Relaxed structures from a DFT study of N on O's site in SrBi2Ta2O9 (Cmc21)

They can include metastable forms and reference structures, such as a clean host or a free molecule. Learned potentials proposed many of the starting structures, and made any amorphous part.

A periodic cell (Bi16NO71Sr8Ta16, charge +5), relaxed in r2SCAN with forces of up to 0.29 eV/Å left:
112
Lattice="0 0 -11.1166 0 11.1055 -5.5583 12.5713 -2.7764 0" pbc="T T T"
O 10.409 8.451 -15.669
O 1.701 8.34 -15.392
O 6.481 8.245 -15.047
O 12.492 3.92 -14.088
O 8.635 4.931 -14.092
O 3.974 7.283 -14.106
Ta 10.53 4.3 -14.011
Ta 2.15 6.955 -13.992
Sr 0.098 9.714 -14.024
Bi 5.094 9.558 -13.563
Bi 4.975 3.889 -13.526
Bi 7.346 6.663 -13.521
O 10.781 8.403 -12.924
O 10.331 2.728 -12.828
O 2.07 5.518 -12.654
O 1.727 2.75 -12.611
O 10.927 5.541 -12.62
O 1.701 8.316 -12.632
O 6.307 8.168 -12.37
O 6.34 2.687 -12.304
O 6.241 5.41 -12.271
O 8.735 6.979 -11.902
O 3.997 9.392 -11.375
O 8.608 0.979 -11.34
Sr 0.03 1.369 -11.343
Ta 10.442 1.46 -11.349
O 12.521 1.619 -11.304
O 3.933 3.778 -11.305
Ta 2.102 4.141 -11.205
Sr 0.045 6.938 -11.197
Ta 10.573 6.978 -11.222
O 12.526 7.189 -11.236
Ta 2.177 9.71 -11.235
Bi 7.478 -1.197 -10.936
Bi 5.073 1.486 -10.853
Bi 7.498 4.189 -10.711
Bi 5.017 7.036 -10.67
O 10.416 8.508 -10.059
O 10.415 2.913 -10.039
O 10.829 0.107 -9.852
O 2.083 5.558 -9.866
O 10.646 5.676 -9.857
O 1.759 8.366 -9.871
O 1.883 0.055 -9.803
O 1.64 2.737 -9.797
O 6.236 0.005 -9.627
O 6.294 2.81 -9.572
O 6.303 8.401 -9.566
O 6.298 5.605 -9.531
Ta 10.156 -1.315 -8.816
O 12.547 4.011 -8.575
O 4.078 1.664 -8.46
Ta 10.429 4.109 -8.466
O 3.973 7.266 -8.545
O 8.386 -1.06 -8.412
Ta 2.289 1.435 -8.411
Sr 0.03 4.239 -8.448
O 8.58 4.482 -8.439
Ta 2.107 6.97 -8.443
Sr 0.039 9.701 -8.432
Bi 5.049 9.538 -8.071
Bi 7.526 1.205 -7.969
Bi 5.081 4.038 -7.948
Bi 7.583 6.746 -7.935
N 11.806 -1.667 -7.654
O 10.492 2.558 -7.282
O 10.431 8.184 -7.284
O 11.116 -0.43 -7.197
O 2.021 -0.007 -7.116
O 1.689 2.736 -7.083
O 10.87 5.431 -7.076
O 2.021 5.541 -7.109
O 1.774 8.332 -7.057
O 6.235 -0.072 -6.764
O 6.299 8.293 -6.757
O 6.35 2.711 -6.743
O 6.261 5.495 -6.729
O 8.739 0.855 -5.936
O 3.97 3.864 -5.808
O 8.63 6.513 -5.809
Ta 10.499 6.861 -5.785
O 12.559 7.162 -5.784
O 12.51 1.597 -5.716
Ta 2.142 4.164 -5.661
Sr 0.075 6.946 -5.672
Ta 10.506 1.469 -5.58
O 3.971 9.377 -5.607
Ta 2.126 9.711 -5.631
Sr 0.151 1.413 -5.404
Bi 7.597 -1.246 -5.217
Bi 5.091 1.527 -5.22
Bi 7.558 4.345 -5.223
Bi 5.027 7.137 -5.211
O 10.244 2.94 -4.452
O 2.142 0.033 -4.314
O 10.864 0.1 -4.25
O 1.814 2.832 -4.252
O 2.066 5.594 -4.337
O 10.91 5.639 -4.309
O 6.297 0.071 -4.025
O 6.335 2.85 -3.971
O 6.236 5.613 -3.954
O 8.597 -0.998 -2.997
Ta 10.45 -1.362 -2.901
O 0.014 1.152 -2.893
O 4.025 1.744 -2.879
Sr 0.074 4.168 -2.85
Ta 2.178 1.392 -2.843
Bi 7.557 1.218 -2.488
O 10.833 -0.058 -1.501
O 2.16 -0.008 -1.494
O 6.241 -0.055 -1.279

A periodic cell (Bi16NO71Sr8Ta16, charge +4, atomic moments summing to 0.8 μB), relaxed in r2SCAN with forces of up to 0.27 eV/Å left:
112
Lattice="0 0 -11.1166 0 11.1055 -5.5583 12.5713 -2.7764 0" pbc="T T T"
O 10.427 8.478 -15.639
O 1.722 8.337 -15.381
O 6.253 8.433 -15.199
O 12.559 3.941 -14.08
O 8.623 4.609 -14.074
O 3.961 7.249 -14.136
Ta 10.473 4.288 -13.99
Ta 2.123 6.925 -13.977
Sr 0.114 9.63 -13.978
Bi 5.088 4.044 -13.614
Bi 7.552 6.79 -13.56
Bi 5.075 9.592 -13.636
O 10.648 8.355 -12.91
O 10.463 2.67 -12.85
O 1.783 2.754 -12.582
O 2.075 5.502 -12.625
O 10.893 5.507 -12.565
O 1.753 8.289 -12.603
O 6.362 2.752 -12.357
O 6.291 8.276 -12.383
O 6.293 5.499 -12.347
O 8.709 6.754 -11.488
O 8.597 1.066 -11.401
Ta 10.43 1.463 -11.352
Sr 0.058 1.368 -11.349
O 12.551 7.183 -11.282
O 3.979 9.376 -11.259
O 12.536 1.559 -11.248
O 3.967 3.832 -11.224
Ta 2.137 4.138 -11.177
Sr 0.058 6.902 -11.18
Ta 2.157 9.699 -11.201
Ta 10.548 6.887 -11.098
Bi 7.339 -1.251 -11.002
Bi 5.08 1.587 -10.913
Bi 7.537 4.318 -10.803
Bi 5.051 7.106 -10.832
O 10.439 2.937 -10.058
O 10.511 8.506 -10.037
O 1.85 0.042 -9.768
O 10.72 0.151 -9.764
O 1.667 2.717 -9.774
O 2.056 5.556 -9.837
O 1.707 8.356 -9.835
O 6.219 0.095 -9.655
O 10.803 5.652 -9.735
O 6.324 2.875 -9.605
O 6.296 5.648 -9.581
O 6.299 8.412 -9.602
Ta 10.024 -1.312 -8.85
O 3.96 7.298 -8.558
O 8.282 -1.147 -8.492
O 4.11 1.66 -8.472
O 12.546 3.969 -8.499
O 8.619 4.505 -8.488
Ta 2.331 1.414 -8.404
Ta 10.446 4.064 -8.436
Sr 0.072 4.24 -8.449
Ta 2.12 6.975 -8.428
Sr 0.065 9.726 -8.383
Bi 5.015 9.542 -8.162
Bi 7.46 1.308 -8.059
Bi 5.105 4.107 -8.044
Bi 7.547 6.8 -8.01
N 11.712 -1.884 -7.502
O 11.192 -0.61 -7.265
O 10.487 2.479 -7.31
O 10.443 8.161 -7.274
O 2.062 -0.015 -7.092
O 1.683 2.691 -7.072
O 2.046 5.526 -7.094
O 10.835 5.367 -6.987
O 1.767 8.329 -7.029
O 6.242 -0.029 -6.823
O 6.331 2.741 -6.809
O 6.272 5.516 -6.807
O 6.254 8.308 -6.838
O 8.771 0.834 -5.959
O 12.507 1.531 -5.766
O 3.974 3.844 -5.818
O 8.608 6.582 -5.775
Ta 10.483 6.842 -5.779
O 12.535 7.155 -5.761
Ta 2.156 4.145 -5.667
Ta 10.505 1.473 -5.562
Sr 0.085 6.927 -5.635
O 3.956 9.425 -5.622
Ta 2.127 9.711 -5.612
Bi 7.532 -1.228 -5.312
Sr 0.205 1.384 -5.317
Bi 5.08 1.566 -5.256
Bi 7.541 4.411 -5.226
Bi 4.964 7.122 -5.21
O 10.345 2.961 -4.477
O 2.12 0.019 -4.27
O 2.059 5.558 -4.333
O 10.871 0.093 -4.239
O 1.832 2.824 -4.233
O 10.867 5.676 -4.236
O 6.283 0.076 -4.073
O 6.327 2.873 -4.022
O 6.216 5.634 -4.013
O 8.602 -1.01 -2.966
Ta 10.437 -1.367 -2.883
O 0.03 1.186 -2.852
O 4.055 1.723 -2.913
Ta 2.228 1.405 -2.817
Sr 0.084 4.16 -2.815
Bi 7.548 1.237 -2.507
O 2.139 0.008 -1.464
O 10.827 -0.096 -1.447
O 6.189 -0.018 -1.325

A periodic cell (Bi16NO71Sr8Ta16, charge +7), relaxed in r2SCAN with forces of up to 0.49 eV/Å left:
112
Lattice="0 0 -11.1166 0 11.1055 -5.5583 12.5713 -2.7764 0" pbc="T T T"
O 10.638 8.391 -15.365
O 1.72 8.521 -15.38
O 6.26 8.286 -15.129
O 12.513 4.037 -14.18
Ta 2.011 7.123 -14.063
O 3.886 7.369 -14.074
Ta 10.397 4.171 -13.983
O 8.551 4.498 -14.022
Sr 12.422 6.874 -14.021
Bi 5.237 3.863 -13.519
Bi 7.486 6.725 -13.481
Bi 4.988 9.487 -13.506
O 1.847 5.628 -12.719
O 10.72 8.362 -12.688
O 1.621 2.788 -12.642
O 10.604 2.76 -12.593
O 10.813 5.557 -12.631
O 1.61 8.337 -12.615
O 6.445 2.622 -12.311
O 6.225 5.389 -12.303
O 6.262 8.211 -12.291
O 3.959 3.998 -11.814
Ta 2.054 4.314 -11.463
Sr 12.397 -1.378 -11.41
O 8.573 6.726 -11.436
O 3.881 9.416 -11.446
O 8.59 1.042 -11.298
Ta 10.388 1.358 -11.191
Sr 12.446 4.172 -11.217
Ta 10.432 6.95 -11.23
Ta 2.033 9.662 -11.158
O 12.549 7.137 -11.111
O 0.12 4.237 -11.038
Bi 5.345 1.401 -10.877
Bi 7.439 -1.437 -10.83
N 2.704 1.459 -10.715
Bi 4.991 7.029 -10.73
Bi 7.565 4.304 -10.612
O 2.34 0.378 -9.991
O 2.364 2.499 -9.974
O 2.253 5.454 -9.88
O 10.703 5.576 -9.868
O 10.42 8.374 -9.868
O 10.841 -0.062 -9.804
O 10.446 2.778 -9.836
O 1.769 8.326 -9.846
O 6.286 -0.015 -9.578
O 6.297 2.819 -9.522
O 6.249 5.64 -9.511
O 6.235 8.381 -9.547
O 12.564 3.993 -8.577
O 8.549 4.495 -8.475
Ta 2.086 6.847 -8.502
Sr 12.47 6.939 -8.482
O 3.923 7.318 -8.47
Ta 10.214 -1.353 -8.415
O 8.417 -1.207 -8.358
Sr 12.431 1.509 -8.421
Ta 10.406 4.205 -8.425
Ta 2.446 1.405 -8.074
Bi 4.947 9.493 -8.048
Bi 7.503 1.228 -7.897
Bi 7.493 6.834 -7.949
O 4.202 1.511 -7.832
Bi 5.072 4.084 -7.834
O 1.75 -0.076 -7.239
O 1.562 2.762 -7.196
O 10.882 -0.049 -7.123
O 10.496 2.78 -7.081
O 2.001 5.497 -7.139
O 10.82 5.592 -7.056
O 1.654 8.257 -7.092
O 10.544 8.353 -7.069
O 6.238 8.289 -6.767
O 6.223 -0.083 -6.705
O 6.254 5.524 -6.693
O 6.378 2.754 -6.647
Ta 2.045 9.609 -5.88
O 8.594 1.002 -5.828
O 3.865 3.781 -5.849
Ta 10.427 1.377 -5.662
O 12.533 1.608 -5.68
Sr 12.457 4.153 -5.666
O 8.559 6.781 -5.698
O 3.921 9.293 -5.732
Sr 12.472 -1.403 -5.574
Ta 2.049 4.238 -5.61
Ta 10.399 6.955 -5.638
O 0.086 10.029 -5.643
Bi 7.467 -1.324 -5.261
Bi 5.063 1.473 -5.223
Bi 4.855 7.152 -5.175
Bi 7.482 4.306 -5.14
O 2.214 0.134 -4.419
O 2.116 5.663 -4.355
O 10.772 -0.001 -4.29
O 1.659 2.823 -4.331
O 10.376 2.759 -4.289
O 10.73 5.569 -4.308
O 6.271 0.025 -3.971
O 6.366 2.776 -3.922
O 5.958 5.385 -3.861
Sr 12.456 1.449 -2.951
Ta 10.378 -1.368 -2.888
O 0.05 1.17 -2.945
Ta 2.057 1.462 -2.938
O 3.935 2.127 -2.926
O 8.534 -1.093 -2.84
Bi 7.648 1.066 -2.502
O 2.176 -0.04 -1.637
O 10.821 0.034 -1.537
O 6.247 -0.075 -1.198

A periodic cell (Bi16NO71Sr8Ta16, charge +6, atomic moments summing to 0.8 μB), relaxed in r2SCAN with forces of up to 0.37 eV/Å left:
112
Lattice="0 0 -11.1166 0 11.1055 -5.5583 12.5713 -2.7764 0" pbc="T T T"
O 10.31 8.461 -15.658
O 1.744 8.312 -15.397
O 6.485 8.236 -15.057
O 12.472 3.943 -14.083
O 8.624 4.957 -14.08
O 3.995 7.237 -14.087
Ta 10.515 4.317 -13.999
Ta 2.177 6.933 -13.984
Sr 0.154 9.626 -14.047
Bi 5.102 9.57 -13.578
Bi 4.984 3.897 -13.53
Bi 7.342 6.682 -13.536
O 10.991 8.46 -13.037
O 10.319 2.739 -12.822
O 1.735 2.748 -12.594
O 2.042 5.512 -12.629
O 10.92 5.556 -12.602
O 1.73 8.305 -12.622
O 6.3 8.174 -12.374
O 6.341 2.697 -12.294
O 6.263 5.426 -12.264
O 8.8 7.137 -12.013
O 8.588 0.987 -11.362
Sr 0.029 1.37 -11.353
Ta 10.422 1.47 -11.357
O 4.014 9.413 -11.364
O 12.491 1.592 -11.274
O 3.937 3.799 -11.278
Ta 2.11 4.131 -11.19
Sr 0.06 6.926 -11.197
Ta 10.577 6.958 -11.196
O 12.515 7.171 -11.202
Ta 2.199 9.702 -11.224
Bi 7.448 -1.196 -10.997
Bi 5.055 1.478 -10.857
Bi 7.485 4.164 -10.716
Bi 5.023 7.012 -10.69
O 10.43 8.546 -10.101
O 10.397 2.922 -10.038
O 1.774 8.361 -9.864
O 1.888 0.036 -9.785
O 10.732 0.108 -9.814
O 1.633 2.723 -9.783
O 2.056 5.546 -9.842
O 10.569 5.698 -9.834
O 6.229 0.001 -9.646
O 6.282 2.797 -9.563
O 6.301 8.385 -9.58
O 6.291 5.585 -9.531
Ta 10.055 -1.326 -8.831
O 12.531 4.042 -8.582
O 4.074 1.643 -8.455
Ta 10.416 4.094 -8.454
Sr 0.057 4.283 -8.468
O 3.976 7.244 -8.54
O 8.332 -1.109 -8.421
Ta 2.289 1.423 -8.401
O 8.567 4.455 -8.398
Ta 2.115 6.974 -8.437
Sr 0.05 9.696 -8.415
Bi 5.04 9.528 -8.106
Bi 7.493 1.252 -7.984
Bi 5.069 4.053 -7.954
Bi 7.583 6.733 -7.939
N 11.965 -1.663 -7.673
O 11.324 -0.491 -7.346
O 10.503 2.551 -7.278
O 10.435 8.186 -7.286
O 1.994 -0.01 -7.092
O 1.694 2.733 -7.066
O 10.863 5.428 -7.066
O 1.998 5.55 -7.09
O 1.778 8.342 -7.051
O 6.238 -0.066 -6.783
O 6.293 8.297 -6.773
O 6.34 2.715 -6.746
O 6.248 5.501 -6.726
O 8.783 0.816 -5.991
O 3.969 3.884 -5.798
O 8.62 6.503 -5.819
Ta 10.494 6.85 -5.795
O 12.483 1.589 -5.711
Ta 2.142 4.158 -5.659
Sr 0.09 6.952 -5.666
O 12.539 7.168 -5.746
O 3.989 9.402 -5.595
Ta 2.153 9.708 -5.625
Ta 10.49 1.514 -5.546
Sr 0.189 1.391 -5.334
Bi 7.578 -1.263 -5.23
Bi 5.083 1.526 -5.218
Bi 7.56 4.357 -5.221
Bi 5.032 7.122 -5.224
O 10.184 2.974 -4.435
O 2.147 0.027 -4.295
O 10.859 0.108 -4.256
O 2.038 5.572 -4.313
O 10.89 5.654 -4.297
O 1.821 2.828 -4.239
O 6.289 0.064 -4.038
O 6.328 2.848 -3.968
O 6.227 5.609 -3.955
O 8.588 -1.008 -2.995
Ta 10.437 -1.357 -2.902
O 0.017 1.159 -2.883
O 4.036 1.745 -2.864
Ta 2.194 1.392 -2.825
Sr 0.084 4.169 -2.836
Bi 7.547 1.231 -2.501
O 10.818 -0.058 -1.497
O 2.152 -0.004 -1.476
O 6.217 -0.046 -1.306

A periodic cell (Bi16NO71Sr8Ta16, charge +3, atomic moments summing to 1.5 μB), relaxed in r2SCAN with forces of up to 0.40 eV/Å left:
112
Lattice="0 0 -11.1166 0 11.1055 -5.5583 12.5713 -2.7764 0" pbc="T T T"
O 10.432 8.419 -15.489
O 1.77 8.392 -15.396
O 6.355 8.447 -15.084
O 12.562 3.966 -14.11
O 8.616 4.527 -14.099
Ta 10.486 4.172 -14
Sr 12.55 6.879 -13.998
Ta 2.116 6.964 -13.986
O 3.972 7.326 -14.026
Bi 7.555 6.817 -13.59
Bi 4.997 9.506 -13.508
Bi 5.053 3.965 -13.449
O 10.504 2.691 -12.737
O 2.058 5.48 -12.735
O 10.393 8.25 -12.737
O 1.699 2.721 -12.614
O 10.859 5.495 -12.616
O 1.682 8.281 -12.607
O 6.279 2.565 -12.292
O 6.34 5.48 -12.321
O 6.311 8.231 -12.331
O 8.649 0.966 -11.406
O 3.967 3.843 -11.438
O 3.968 9.325 -11.357
Sr 12.56 -1.386 -11.259
Bi 4.93 1.095 -11.323
O 12.555 7.198 -11.302
Ta 10.479 1.379 -11.221
Ta 2.135 4.146 -11.231
O 0.014 4.355 -11.24
O 8.644 6.447 -11.228
Sr 0.018 6.901 -11.208
Ta 10.544 6.945 -11.22
Ta 2.129 9.698 -11.22
Bi 7.574 -1.183 -10.81
Bi 7.711 4.548 -10.775
Bi 5.066 7.033 -10.782
O 2.13 0.097 -9.953
O 10.465 2.857 -9.955
O 2.142 5.63 -9.96
O 10.444 8.404 -9.958
O 10.852 0.025 -9.83
O 6.263 0.185 -9.813
O 1.819 2.809 -9.801
O 10.921 5.597 -9.844
O 1.727 8.387 -9.835
O 6.343 8.37 -9.589
O 6.288 5.566 -9.52
O 4.854 2.242 -9.12
O 8.648 4.593 -8.561
O 12.561 -1.655 -8.519
O 8.551 -0.924 -8.501
Sr 0.001 4.209 -8.457
O 0.04 6.714 -8.504
Ta 2.108 6.951 -8.456
O 3.993 7.279 -8.535
Ta 10.369 -1.349 -8.44
Ta 1.867 1.353 -8.439
N 4.092 1.551 -8.394
Ta 10.498 4.203 -8.447
Sr 0.022 9.741 -8.411
Bi 5.008 9.421 -8.103
Bi 7.547 1.222 -7.915
Bi 7.621 6.829 -7.919
Bi 4.943 4.334 -7.698
O 2.097 -0.096 -7.188
O 10.5 2.703 -7.2
O 2.154 5.455 -7.197
O 10.478 8.27 -7.179
O 10.911 -0.068 -7.077
O 10.887 5.517 -7.059
O 1.746 2.708 -7.05
O 1.76 8.278 -7.046
O 6.247 -0.051 -6.807
O 6.284 2.805 -6.817
O 6.314 8.282 -6.784
O 6.291 5.608 -6.671
O 8.624 1.034 -5.918
O 0.017 4.406 -5.75
O 8.63 6.602 -5.805
O 3.998 9.532 -5.815
Ta 10.493 1.394 -5.694
O 3.978 3.925 -5.734
Ta 10.488 6.952 -5.661
Ta 2.119 9.71 -5.67
O 0.006 9.957 -5.699
Sr 12.569 -1.379 -5.593
Ta 2.074 4.186 -5.646
Sr 0.009 6.963 -5.641
Bi 7.561 -1.238 -5.213
Bi 5.094 1.586 -5.205
Bi 5.083 7.162 -5.156
Bi 7.613 4.354 -5.11
O 2.13 0.077 -4.404
O 10.434 2.842 -4.411
O 2.092 5.649 -4.389
O 10.843 0.065 -4.308
O 1.758 2.837 -4.277
O 10.828 5.601 -4.29
O 6.315 0.101 -4.066
O 6.366 2.857 -3.987
O 6.316 5.704 -3.982
O 12.567 -1.603 -3.001
O 8.618 -0.991 -3.021
Ta 10.48 -1.356 -2.891
Ta 2.114 1.405 -2.889
O 3.984 1.725 -2.874
Sr 0.008 4.186 -2.852
Bi 7.632 1.231 -2.499
O 2.051 -0.064 -1.621
O 10.887 -0.045 -1.517
O 6.308 -0.136 -1.381

A periodic cell (Bi16NO71Sr8Ta16, charge +2, atomic moments summing to 0.8 μB), relaxed in r2SCAN with forces of up to 1.09 eV/Å left:
112
Lattice="0 0 -11.1166 0 11.1055 -5.5583 12.5713 -2.7764 0" pbc="T T T"
O 10.442 8.407 -15.489
O 1.685 8.393 -15.372
O 6.308 8.462 -15.106
O 8.626 4.564 -14.165
O 12.547 3.932 -14.06
O 3.959 7.327 -14.127
Ta 10.509 4.174 -13.989
Sr 12.569 6.93 -13.957
Ta 2.104 6.957 -14.001
Bi 5.059 4.066 -13.574
Bi 5.025 9.604 -13.555
Bi 7.57 6.823 -13.527
O 10.441 2.688 -12.738
O 2.119 5.465 -12.746
O 10.485 8.255 -12.733
O 1.695 2.708 -12.602
O 10.852 5.498 -12.604
O 1.698 8.242 -12.588
O 6.318 2.694 -12.394
O 6.305 5.489 -12.36
O 6.308 8.272 -12.352
O 3.959 3.807 -11.367
O 3.962 9.349 -11.365
O 8.634 0.992 -11.339
O 0.008 4.404 -11.306
O 8.62 6.577 -11.326
Sr 0.007 1.385 -11.201
Ta 10.484 1.375 -11.222
Ta 2.094 4.16 -11.232
Sr 0.008 6.935 -11.175
Ta 10.479 6.936 -11.199
O 12.57 7.155 -11.232
Ta 2.095 9.71 -11.229
Bi 7.518 -1.207 -10.836
Bi 5.08 1.671 -10.842
Bi 7.615 4.387 -10.806
Bi 5.003 7.223 -10.844
O 2.207 0.089 -9.94
O 10.47 2.843 -9.949
O 2.1 5.605 -9.937
O 10.444 8.408 -9.938
O 10.898 0.042 -9.833
O 1.741 2.817 -9.837
O 10.869 5.595 -9.835
O 1.766 8.37 -9.811
O 6.321 0.145 -9.591
O 6.225 3.067 -9.629
O 6.306 5.726 -9.622
O 6.27 8.446 -9.575
O 8.639 4.595 -8.589
O 8.652 -0.877 -8.473
O 0.04 1.157 -8.503
O 0.016 6.709 -8.499
O 3.996 7.167 -8.536
Ta 10.527 -1.364 -8.432
Ta 2.086 1.383 -8.445
Sr 0.042 4.187 -8.409
Ta 10.474 4.171 -8.437
Bi 4.965 4.478 -8.381
Ta 2.115 6.944 -8.429
Sr 0.009 9.689 -8.413
N 4.064 1.685 -8.221
Bi 7.665 1.012 -8.012
Bi 5.069 9.528 -7.995
Bi 7.631 6.762 -7.938
O 4.97 2.226 -7.5
O 2.008 -0.14 -7.178
O 10.445 2.679 -7.188
O 2.137 5.449 -7.16
O 10.44 8.236 -7.169
O 10.918 -0.064 -7.054
O 1.785 2.708 -7.037
O 10.879 5.491 -7.046
O 1.744 8.264 -7.03
O 6.309 5.334 -6.92
O 6.313 -0.106 -6.787
O 6.339 8.234 -6.766
O 8.642 0.963 -5.817
O 8.627 6.507 -5.77
Ta 10.506 1.38 -5.658
O 12.553 1.611 -5.731
Ta 10.508 6.93 -5.655
O 3.973 9.298 -5.693
Ta 2.137 9.695 -5.651
O 0.001 9.971 -5.712
Sr 0.015 1.377 -5.628
Ta 2.159 4.141 -5.634
Sr 0.017 6.916 -5.641
O 3.966 3.779 -5.504
Bi 7.534 -1.192 -5.182
Bi 5.008 7.172 -5.155
Bi 7.648 4.41 -5.094
Bi 4.847 1.558 -4.972
O 2.166 0.085 -4.401
O 10.442 2.848 -4.394
O 2.062 5.646 -4.386
O 10.86 0.033 -4.264
O 1.661 2.81 -4.26
O 10.876 5.598 -4.278
O 6.319 2.855 -4.061
O 6.313 5.68 -4.001
O 6.236 0.065 -3.931
O 3.937 1.781 -2.971
Ta 10.449 -1.372 -2.874
O 8.605 -1.004 -2.931
O 0.015 1.103 -2.939
Ta 2.034 1.388 -2.865
Sr 0 4.181 -2.872
Bi 7.584 1.205 -2.438
O 2.13 -0.1 -1.605
O 10.896 -0.066 -1.492
O 6.274 -0.088 -1.224
